DFT results

Formula & Symmetry & Method & Result & observed \\
\hline
TiAu2 & I4/mmm & r²SCAN0 & unit cell dimension a 3.440 Å; lattice constant c 8.640 Å & a = 3.419, c = 8.514 Å (C11b) \\
tetragonal potassium borohydride & - & BLYP & unit cell dimension a 4.828 Å; lattice constant c 6.765 Å & a = 4.684, c = 6.571 Å (diffraction) \\
Li2EuGeS4 & I-42m & optB86b-vdW & unit cell dimension a 6.526 Å; lattice constant c 7.562 Å & a = 6.545, c = 7.696 Å \\
B2 ScCu & Pm-3m & r²SCAN+D4 & unit cell dimension a 3.224 Å & a = 3.256 Å (diffraction) \\
europium hexaboride (EuB$_{6}$) & Pm$\bar{3}$m & r²SCAN & unit cell dimension a 4.151 Å & a = 4.17 Å (cubic) \\
rock-salt BaS & Fm-3m & r²SCAN0 & unit cell dimension a 6.410 Å & a = 6.36 Å (NaCl type (B1)) \\
zincospiroffite (O$_{8}$Te$_{3}$Zn$_{2}$) & - & HSEsol & unit cell dimension a 12.579 Å; lattice parameter b 5.156 Å; lattice constant c 11.675 Å; crystallographic angle β 99.60 ° & a = 12.681, b = 5.2, c = 11.786 Å (single crystal, single-crystal X-ray diffraction, on the paper's own axes) \\
AuHf$_{2}$ & I4/mmm & AM05 & unit cell dimension a 3.204 Å; lattice constant c 11.549 Å & a = 3.231, c = 11.606 Å (C11b) \\
beta-gallium oxide & - & RPBE & unit cell dimension a 12.599 Å; lattice parameter b 3.108 Å; lattice constant c 5.928 Å; crystallographic angle β 103.68 ° & a = 4.982, c = 13.433 Å (298 K, on the paper's own axes) \\
SnNb2O6 & C2/c & optB88-vdW & unit cell dimension a 17.243 Å; lattice parameter b 4.913 Å; lattice constant c 5.614 Å; crystallographic angle β 91.29 ° & SnNb2O6 (C2/c): a = 17.12 Å (film, 20 nm, X-ray diffraction, on the paper's own axes) \\
TaPt3 & P21/m & r²SCAN+rVV10 & unit cell dimension a 4.876 Å; lattice parameter b 5.546 Å; lattice constant c 9.293 Å; crystallographic angle β 100.60 ° & - \\
Zr2Ga & I4/mcm & PBE & unit cell dimension a 6.711 Å; lattice constant c 5.456 Å & a = 6.708, c = 5.437 Å (diffraction) \\
paraguanajuatite (bismuth selenide) & - & vdW-DF-cx & unit cell dimension a 4.140 Å; lattice constant c 28.578 Å & a = 4.14, c = 28.59 Å \\
ZrSi2 & Cmcm & B3LYP & unit cell dimension a 3.724 Å; lattice parameter b 15.143 Å; lattice constant c 3.680 Å & a = 3.72, b = 14.76, c = 3.67 Å (diffraction, on the paper's own axes) \\
HfAu2 & I4/mmm & AM05 & unit cell dimension a 3.515 Å; lattice constant c 8.665 Å & a = 3.52 Å (MoSi2 type) \\
thiospinel CuS$_{4}$V$_{2}$ & - & r²SCAN+D3 & unit cell dimension a 9.798 Å & a = 9.824 Å (spinel) \\